crystal & space group & case & functional & calculated band gap E_g [eV] & experiment \\
\hline
Bi3B5O12 & Pnma & no spin & HSE06+D3 & 4.8 & - \\
OsIrSbTeSeS & Pc & no spin & r²SCAN+rVV10 & 0.4 & - \\
skippenite (Bi2TeSe2) & R-3m & - & hybrid DFT (HSE06) & 1.2 & Bi2TeSe2 (alloy, R-3m): band gap = 0.25 eV (ARPES at 10-80 K) \\
Bi2AuTe5 (bismuth gold telluride) & R-3m & - & r²SCAN+D4 & 0.0 & - \\
kesterite SnBeCu2S4 & - & - & an optimally tuned hybrid with spin-orbit coupling & 2.0 & - \\
Zn4PSeSCl & Pc & - & hybrid DFT (HSE06) & 2.8 & - \\
Sr-Rh-Zn compound Sr2Rh2Zn & P-3m1 & - & r²SCAN+rVV10 & 0.0 & - \\
LaAlN2 (lanthanum aluminum nitride) & Pna2_1 & - & DD-RSH-CAM with spin-orbit coupling & 3.2 & - \\
GaSe (gallium selenide) & P-62c & - & hybrid DFT (HSE06) & 2.1 & GaSe (phase not stated): band gap = 2.05 eV (298 K) \\
CuAlI4 (copper aluminum iodide) & P-42c & - & hybrid DFT (HSE06) & 3.8 & - \\
BeTe & P63mc & - & DFT (r2SCAN) & 2.6 & BeTe (zincblende, F-43m): band gap = 2.7 eV \\
Ba4Ga6O13 & I-43m & - & hybrid DFT (HSE06) & 4.0 & - \\